1. InSn (P4/mmm): PBE+D3(BJ) mean atomic volume 27.0 Å^3/atom
2. Ti2CN (R3m), on the lattice of Hf2CN: r²SCAN in-plane ρ0 × λ (⊥ c) 14.79 10⁻¹⁶ Ω m², c-axis resistivity–mean free path product 14.38 10⁻¹⁶ Ω m²
3. bcc elemental sodium, started as bcc: GGA-PBE D(E) averaged from about 0.4 eV below to about 0.4 eV above EF 0.460 states/eV per atom
4. CaGaSiH (P3m1), -1.5% biaxial strain in the (0001) plane: MACE-MPA-0 (machine-learned potential) mean atomic volume 16.6 Å^3/atom; vs expt.: unstrained CaGaSiH (P3m1): volume = 17.26 Å³/atom (diffraction)